Computed values

| Crystal | Symmetry | Theory | Bulk elastic modulus [GPa] | experiment |
|---|---|---|---|---|
| tetragonal ScHfCu | I4mm | r2SCAN meta-GGA | 94 | - |
| cubic Co₄Be₃Al | Im3̄m | r2SCAN meta-GGA | 206 | - |
| Sm2Mo3O12 | Pba2 | r²SCAN+U | 42 | - |
| triclinic NbTe₃I | P1̄ | r²SCAN+rVV10 | 16 | - |
| Na2InBi | Fm-3m | r²SCAN+rVV10 | 28 | - |
| trigonal LiCu₂Si₃P₃S₃ | P31m | r2SCAN meta-GGA | 82 | - |
| tetragonal LaCoN | P4₂/mmc | r2SCAN meta-GGA | 130 | - |
| LuAl3S6 | R3 | r2SCAN meta-GGA | 95 | - |
| orthorhombic CaTi₂O₄ | Cmcm | r²SCAN+U | 176 | - |
| tetragonal K₂CuNpO₆ | I4/m | r²SCAN+U | 58 | - |
| BaNb2O4 | Pmmn | r²SCAN+rVV10 | 156 | - |
| hexagonal MgHf₃B₈ | P6/mmm | r2SCAN meta-GGA | 218 | - |
| Mg3Hf2N4 | R-3m | r2SCAN meta-GGA | 149 | - |
| rhombohedral Sb₃AsO₆ | R3̄m | r²SCAN+rVV10 | 23 | - |
| rhombohedral Lu₂Cu₆ScIn₃O₁₂ | R3̄ | r²SCAN+U | 138 | - |
| rhombohedral ordered Ge₀.₅Si₀.₅ | R3̄m | r2SCAN meta-GGA | 84 | - |
| tetragonal Ni₄Be₂Si | I4/mmm | r2SCAN meta-GGA | 206 | - |
| fluorite-type CuAl₂ | - | DFT (PBEsol) | 106 | CuAl2 (I4/mcm): bulk modulus = 117 GPa (powder, equation of state fit) |
| rhombohedral B₅CN₄ | R3m | r2SCAN meta-GGA | 372 | - |
| monoclinic Fe₄CoNi | C2/m | r2SCAN meta-GGA | 187 | - |
| rhombohedral Mg₃GeSb₄(BF₄)₄F₁₈ | R3̄ | r²SCAN+rVV10 | 31 | - |
| triclinic Zn(OH)₂·H₂O | P1 | r2SCAN meta-GGA | 29 | - |
| rhombohedral (NO)(AsF₆) | R3 | r²SCAN+rVV10 | 18 | - |
| MgBeSe2 | I-42d | r2SCAN meta-GGA | 63 | - |
| monoclinic Zn₆Se₇ | C2/c | r²SCAN+rVV10 | 62 | - |
| orthorhombic MnV₂O₆ | Pbcn | r2SCAN meta-GGA | 129 | - |
| Ba3Cu2O5 | Immm | r²SCAN+U | 97 | - |
| orthorhombic Cs₂GeICl₃ | Pnma | r2SCAN meta-GGA | 11 | - |
| trigonal Mg₄VO₅ | P3̄m1 | r²SCAN+U | 170 | - |
| trigonal CaSc₄B₄ON₂ | P3m1 | r2SCAN meta-GGA | 183 | - |
| orthorhombic LaO(O₂) | Cmcm | r2SCAN meta-GGA | 98 | - |
| cubic AcSb | Fm3̄m | r²SCAN+rVV10 | 54 | - |